{"formula": "LuTa3O9", "sg": "P21/m, no. 11", "case": "interstitial sodium (Na_i)", "xc": "the study of a defect (r²SCAN, against HSE06's band edges, with one trapped carrier's self-interaction removed)", "mid-gap defect formation energy in the most favourable chemical-potential limit [eV]": -1.04, "energy to form the interstitial from its elemental reservoir at a mid-gap Fermi level [eV]": -2.83}
{"formula": "Pm16MoSe7O48", "sg": "P-1, no. 2", "xc": "r2SCAN", "crystal density [g/cm³]": 6.57, "E_hull (compound itself excluded from the hull) [meV/atom]": 59}
{"formula": "L10 TiGa", "case": "(110) facet", "xc": "r2SCAN", "γ_surf [J m-2]": 1.59}
{"formula": "Mg7SiN6", "sg": "Ibam, no. 72", "case": "(112) facet", "xc": "r2SCAN", "remark": "may be polar", "γ_surf [J m-2]": 1.79}
{"formula": "Sr2Ge", "sg": "Fm-3m, no. 225", "xc": "r2SCAN", "V/N [Å^3/atom]": 37.2, "measured": "Sr2Ge (Pnma): volume = 33.67 Å³/atom (diffraction)"}
{"formula": "CsSbI4", "sg": "C2/c, no. 15", "case": "(110) facet", "xc": "r²SCAN+rVV10", "γ_surf [J m-2]": 0.13}
{"formula": "Y2GaSi", "sg": "P21/m, no. 11", "xc": "r2SCAN", "E_f [eV atom⁻¹]": -0.86}
{"formula": "NaOCN", "sg": "R3m, no. 160", "case": "(02-21) facet", "xc": "r²SCAN+rVV10", "γ_surf [J m-2]": 0.40}
{"formula": "UNiGe", "sg": "Pnma", "case": "(101) surface", "xc": "RPBE", "hydrogen adsorption energy calculated with the RPBE functional [eV]": -0.71, "OH adsorption energy (RPBE) [eV]": -1.51, "energy of adsorption of H minus that of OH using the Hammer–Hansen–Nørskov revised PBE (RPBE) functional [eV]": 0.80}
{"formula": "Fe8Co2Si", "sg": "R-3m, no. 166", "xc": "r2SCAN", "V/N [Å^3/atom]": 11.3}
{"formula": "Zr5Sn3S", "sg": "P63/mcm, no. 193", "case": "(11-22) facet", "xc": "r2SCAN", "vacuum work function [eV]": 3.90}
{"formula": "Nb2O5", "sg": "Cmcm, no. 63", "case": "(010) facet", "xc": "r2SCAN", "γ_surf [J m-2]": 0.50}
{"formula": "ScZr2In", "sg": "P4/mmm, no. 123", "xc": "r²SCAN+rVV10", "magnetic moment per atom [Bohr magnetons per atom]": 0.00}
{"formula": "LaPd3Pt2", "sg": "P6/mmm, no. 191", "xc": "r2SCAN", "crystal density [g/cm³]": 12.64, "cohesive energy (E_coh) [eV atom⁻¹]": 5.27, "D(EF) [per eV per atom]": 0.79}
{"formula": "MgHg2S3", "sg": "Imm2", "case": "Tl on Mg's site", "xc": "a hydrogen-like model (on r²SCAN+rVV10's band mass)", "remark": "a hydrogen-like estimate", "EC − ED [eV]": 0.01, "energy separation between the deepest defect level and the nearest band edge [eV]": 0.01}
{"formula": "GeAs4Se8", "sg": "F-43m, no. 216", "xc": "r²SCAN+rVV10", "crystal density [g/cm³]": 5.05, "E_hull (compound itself excluded from the hull) [meV/atom]": 47, "cohesive energy (E_coh) [eV atom⁻¹]": 3.04}
{"formula": "YbB12", "sg": "Fm-3m, no. 225", "xc": "r2SCAN", "shear elastic modulus [GPa]": 205, "E-modulus [GPa]": 467}
{"formula": "ErZnAsO", "sg": "P4/nmm, no. 129", "xc": "r2SCAN", "remark": "no self-trapped carrier was found", "self-trapping energy EST of a hole [eV]": 0.00}
{"formula": "WPd4", "sg": "R-3m", "xc": "r2SCAN", "magnetic moment per atom [Bohr magnetons per atom]": 0.00}
{"formula": "Zn24TaV15O64", "sg": "Cm, no. 8", "xc": "HSE06", "calculated fundamental gap including spin–orbit effects [eV]": 4.33}
{"formula": "AuCd-type MoIr", "case": "(100) facet", "xc": "r2SCAN", "γ_surf [J m-2]": 2.68}
{"formula": "Mg2SiSe4", "sg": "Pnma", "xc": "r²SCAN+rVV10", "bulk modulus [GPa]": 51}
{"formula": "Er2AsCl2", "sg": "P-3m1, no. 164", "xc": "r²SCAN+rVV10", "V/N [Å^3/atom]": 24.6}
{"formula": "Mg3HgO4", "sg": "Pmn21, no. 31", "xc": "r2SCAN", "shear elastic modulus [GPa]": 38, "E-modulus [GPa]": 103}